trigonal Zr₂S₃Te (P3m1, No. 156) was studied in r2SCAN+rVV10 (remark: without LO-TO splitting), where its highest zone-center phonon frequency equals 331 cm⁻¹. Within rVV10, monoclinic Hf₃Se₄Te₂ (C2/m, No. 12) (biaxially strained by -4.5% in the (100) plane, cell otherwise fixed) (remark: without LO-TO splitting) is found to have a highest zone-center phonon frequency of 215 cm⁻¹. Within MACE-MPA-0 (machine-learned potential), La4Cu2O (I4/mmm) (remark: without LO-TO splitting) is found to have a highest zone-center phonon frequency of 241 cm⁻¹. trigonal MgO (P3m1, No. 156) (under +2.4% shear between [11̄00] and [112̄0]) was studied in GGA-PBEsol (remark: without LO-TO splitting), where its highest zone-center phonon frequency equals 659 cm⁻¹. As measured, unstrained MgO (rocksalt, Fm-3m) has a highest zone-centre phonon of 396 cm⁻¹ (single crystal, 300 K, infrared spectroscopic ellipsometry). Within GGA-PBEsol, rhombohedral Sc₂SiTe (R3̄m, No. 166) (biaxially strained by +2% in the (101̄0) plane, cell otherwise fixed) (remark: without LO-TO splitting) is found to have a highest zone-center phonon frequency of 310 cm⁻¹. Within GFN1-xTB (tight binding), orthorhombic B₃N₂As (C222, No. 21) (remark: without LO-TO splitting) is found to have a highest zone-center phonon frequency of 1031 cm⁻¹. Within GGA-PBEsol, cubic Ta₂WMo (Fm3̄m, No. 225) (remark: without LO-TO splitting) is found to have a highest zone-center phonon frequency of 222 cm⁻¹. Within HSEsol, orthorhombic In₄NAs₃ (Amm2, No. 38) (remark: without LO-TO splitting) is found to have a highest zone-center phonon frequency of 461 cm⁻¹. Within GGA-PBEsol, tetragonal LaPdInGa₂ (I4̄m2, No. 119) (lattice parameters set to LaPdHgGa₂ values) (remark: without LO-TO splitting) is found to have a highest zone-center phonon frequency of 254 cm⁻¹. WC-type NbN (P6̄m2, No. 187) was studied in GGA-PBEsol (remark: without LO-TO splitting), where its highest zone-center phonon frequency equals 548 cm⁻¹. Within r²SCAN, Ta2Nb7 (C2/m) (+1% biaxial strain in the (100) plane) (remark: without LO-TO splitting) is found to have a highest zone-center phonon frequency of 195 cm⁻¹. Within GGA-PBEsol, tetragonal Sc₂CoIn (P4/mmm, No. 123) (biaxial ε∥ = -1%, (100) plane) (remark: without LO-TO splitting) is found to have a highest zone-center phonon frequency of 263 cm⁻¹. Within PET-MAD-S 1.6 (machine-learned potential), monoclinic MgHgS₂ (Cm, No. 8) (remark: without LO-TO splitting) is found to have a highest zone-center phonon frequency of 352 cm⁻¹. tetragonal Zr₂CuAs₄ (P4̄m2, No. 115) (biaxial ε∥ = +0.75%, (001) plane) was studied in MACE-MPA-0 (machine-learned potential) (remark: without LO-TO splitting), where its highest zone-center phonon frequency equals 215 cm⁻¹. Ca2Tl3Al (Cm) was studied in GGA-PBEsol (remark: without LO-TO splitting), where its highest zone-center phonon frequency equals 239 cm⁻¹. Within r2SCAN+D3(BJ), 3R-InSe (biaxial ε∥ = -2%, (0001) plane) (remark: without LO-TO splitting) is found to have a highest zone-center phonon frequency of 237 cm⁻¹. Experiment gives unstrained InSe (gamma (layered), R3m) a highest zone-centre phonon of 227 cm⁻¹ (Raman). Within GGA-PBEsol, AlTe (Fm-3m) (+1.5% uniaxial strain along [001]) (remark: without LO-TO splitting) is found to have a highest zone-center phonon frequency of 160 cm⁻¹. orthorhombic VWCuPt (Pmmm, No. 47) was studied in r²SCAN (remark: without LO-TO splitting), where its highest zone-center phonon frequency equals 237 cm⁻¹. Within r²SCAN, monoclinic Na₂TiCrSe₄ (P2/m, No. 10) (remark: without LO-TO splitting) is found to have a highest zone-center phonon frequency of 278 cm⁻¹. Within r²SCAN, rhombohedral Ga₅P₃Sb₂ (R3m, No. 160) (biaxial ε∥ = +3%, (112̄0) plane) (remark: without LO-TO splitting) is found to have a highest zone-center phonon frequency of 340 cm⁻¹. Within GGA-PBEsol, tetragonal HgCu₄ (I4/m, No. 87) (-1% [110] uniaxial strain) (remark: without LO-TO splitting) is found to have a highest zone-center phonon frequency of 205 cm⁻¹. tetragonal Y₂PdCd (P4/mmm, No. 123) was studied in PET-OMAD-S (machine-learned potential) (remark: without LO-TO splitting), where its highest zone-center phonon frequency equals 167 cm⁻¹. orthorhombic ZrSi₂CGe₂ (Imm2, No. 44) (biaxial ε∥ = -1.5%, (100) plane) was studied in GGA-PBEsol (remark: without LO-TO splitting), where its highest zone-center phonon frequency equals 816 cm⁻¹. orthorhombic TiV₂Co₆Sn₃ (Immm, No. 71) was studied in GGA-PBEsol (remark: without LO-TO splitting), where its highest zone-center phonon frequency equals 269 cm⁻¹.